Simulation summary

When TiMoN (100) in I-4m2 (t_film = 4.2 Å) is calculated with PBEsol, the work function φ is 3.82 eV. We ran LDA on a 2D sheet of HfSeTe in P3m1 (3 ML) (remark: doubtful) and found that its work function φ is 5.13 eV. When fluorite-type NiSi2 (111) (t_film = 9.4 Å) is calculated with PBE, the work function φ is 4.53 eV. As measured, NiSi2 (Fm-3m) has a work function of 5.03 eV. We ran PBE on the (100) surface of AuBiTe4 in P2/m (5.9 Å film) and found that its work function φ is 4.90 eV. We ran PBEsol on the (110) surface of B2 NiAl in Pm-3m (10.2 Å film) and found that its work function φ is 4.98 eV. Experiment gives it a work function of 4.81 eV (CsCl structure (B2), (110) face, photoemission low-energy cutoff). When YSc5N6 (100) in C2/m (t_film = 14.6 Å) is calculated with LDA, the work function φ is 3.63 eV. We ran r2SCAN+SOC on Ge (0001) in P63/mmc (t_film = 5.0 Å) and found that its work function φ is 4.30 eV. In the lab, Ge (diamond, Fd-3m) shows a work function of 4.8 eV. When a 2D sheet of YCI is calculated with PBEsol, the work function φ is 4.45 eV. When the (110) surface of Ni2Cu3 in I4/mmm (7.0 Å film) is calculated with r²SCAN, the work function φ is 4.78 eV. When a (001)-cut slab of FeCoNi (with a thickness of about 12 Å, orientation given in the ordered crystal's own axes) is calculated with revPBE, the work function φ is 4.87 eV. When ZrTiSi2 (010) in P21/m (t_film = 5.6 Å) is calculated with LDA, the work function φ is 4.15 eV. When C40 VSi2 (0001) in P6422 (t_film = 4.2 Å) is calculated with PBE, the work function φ is 4.32 eV. In the lab, VSi2 (P6222) shows a work function of 3.2 eV (298 K).